Calculated properties

## TiCrC2 (space group Fd-3m)
revPBE results
remark: doubtful: it includes the strain energy of another functional's geometry
total energy with respect to the R$\bar{3}$m-ordered phase: 2.890 meV per atom

## magnesium monoxide (space group Fm$\bar{3}$m), (111)-plane biaxial strain: -1.2%
rigid-ion Morse (force field) results
energy difference ΔE with respect to the unstrained lattice: 3.040 meV per atom
average in-plane stress (σ$_{xx}$ + σ$_{yy}$)/2 (tensile > 0): -4.344 GPa

## rock-salt lead monotelluride
GGA-PBEsol results
a: 6.444 Å
density ρ: 8.312 g/cm3
mean NN distance: 3.222 Å
measured: a = 6.46 Å (single crystal, 300 K), density = 8.22 g/cm³ (rock-salt)

## Nb2CSi (space group R-3m)
PET-OMat-S (machine-learned potential) results
wavenumber of the lowest-lying optical phonon at the Brillouin zone centre (negative if imaginary): 163.0 1/cm

## SrNbO$_3$ (strontium niobium oxide) (space group Imma)
GGA-PBEsol results
density ρ: 5.878 g/cm3
mean NN distance: 2.137 Å
a: 5.668 Å
b: 8.005 Å
lattice parameter c: 5.692 Å
minimum distance from Nb to any other atom: 2.015 Å

## YGaN$_2$ (yttrium gallium nitride) (space group I4$_1$/amd)
LDA results
effective mass of electrons: 0.41 m_e

## In4AlN3Sb2 (space group Cm)
r²SCAN results
average DOS within approximately ±0.2 eV of the Fermi level: 0.226 states/eV per atom

## GeSi$_3$O$_8$ (space group Pmmm), +1.5% [001]/[100] shear strain
HSE06@PBE results
computed E$_{gap}$: 5.97 eV

## InGa$_2$N$_2$As (space group Imm2)
GGA-PBE results
remark: doubtful: it includes the strain energy of another functional's geometry
ΔH$_f$: -0.01 eV atom⁻¹

## CdZn$_3$S$_2$Se$_2$ (space group R3m), (11$\bar{2}$0)-plane biaxial strain: -1.2%
HSE06 results
computed lowest direct bandgap: 2.411 eV

## Pb$_2$SSe, free-standing 2D crystal
GGA-PBE results
remark: doubtful
electron affinity (EA): 2.96 eV

## HfSn$_2$S$_5$Se, free-standing 2D crystal, in-plane strain: +2.4%, biaxial
GGA-PBE results
electron affinity (EA): 5.62 eV

## Sr$_2$BiTaO$_6$ (strontium bismuth tantalum oxide) (space group P4/mmm), at 3 gigapascals
SevenNet-l3i5 (machine-learned potential) results
atomic volume: 15.3 A^3/atom

## 2H-germanium, +4.5% [1$\bar{1}$00]/[0001] shear strain
GGA-PBE results
wavenumber of the lowest-lying optical phonon at the Brillouin zone centre (negative if imaginary): 51.76 1/cm

## intermetallic In$_2$CoNiBi$_2$ (space group R3m), +1.5% uniaxial deformation along [0001]
GGA-PBE results
average DOS within approximately ±0.2 eV of the Fermi level: 0.784 states/eV per atom

## lead zirconate titanate 50/50 (space group Fm$\bar{3}$m)
GGA-PBEsol results
atomic volume: 13.1 A^3/atom

## B20 rhodium monosilicide (space group P2$_1$3)
r²SCAN results
a: 4.682 Å
density ρ: 8.476 g/cm3
mean NN distance: 2.480 Å
measured: a = 4.675 Å, density = 8.513 g/cm³ (cubic)

## Mn$_2$SeTe (space group P$\bar{6}$m2), (0001)-plane biaxial strain: -2.4%
GGA-PBEsol results
remark: doubtful
average DOS within approximately ±0.2 eV of the Fermi level: 0.144 states/eV per atom

## Ba2FeTaO6 (space group P4/mmm), -2% biaxial strain in the (001) plane
GGA-PBE results
remark: not the ground state
magnetization M: 0.40 μB/atom

## HfZrO4 (space group P-4m2), +3% shear strain between [001] and [110]
LDA results
computed E$_{gap}$: 4.17 eV

## PbSi$_4$ (lead silicide) (space group I$\bar{4}$m2)
LDA results
average DOS within approximately ±0.2 eV of the Fermi level: 0.087 states/eV per atom

## TaNbN$_2$ (tantalum niobium nitride) (space group P$\bar{6}$)
PET-OMat-S (machine-learned potential) results
atomic volume: 11.6 A^3/atom

## VRh2Sn (space group I4/mmm), +1% biaxial strain in the (001) plane, other dimensions held
r²SCAN results
mean NN distance: 2.750 Å
shortest Sn nearest-neighbour distance: 2.750 Å
longest Sn–X distance (X = first-shell neighbor): 2.936 Å

## ZrPI, free-standing 2D crystal
LDA results
effective mass of electrons: 0.54 m_e

## 2H-carborundum (space group P6$_3$mc)
GGA-PBEsol results
ΔH$_f$: -0.27 eV atom⁻¹
measured: SiC (β, F-43m): formation enthalpy = -65 kJ/mol (298.15 K)

## intermetallic In$_2$Ga (space group Fmmm), chemically ordered, Fmmm
LDA results
average DOS within approximately ±0.4 eV of the Fermi level: 0.415 states/eV per atom

## Cd$_4$S$_2$SeTe (space group Cm), (001)-plane biaxial strain: -2%
PET-OMat-S (machine-learned potential) results
atomic volume: 28.9 A^3/atom

## Ta3FeS6 (space group P6322)
GGA-PBE results
magnetization M: 0.04 μB/atom

## TaNbC$_2$ (tantalum niobium carbide) (space group R$\bar{3}$m), (0001)-plane biaxial strain: +3.6%
GGA-PBE results
atomic volume: 11.8 A^3/atom

## TiTaSi$_2$ (titanium tantalum silicide) (space group R$\bar{3}$m), (0001)-plane biaxial strain: +1%
MACE-MPA-0 (machine-learned potential) results
atomic volume: 16.5 A^3/atom

## MgCr2S4 (space group Fd-3m)
LAK results
magnetization M: 0.86 μB/atom

## Ga$_2$B$_4$N$_5$As (space group Cm)
r2SCAN+rVV10 results
ΔH$_f$: -0.66 eV atom⁻¹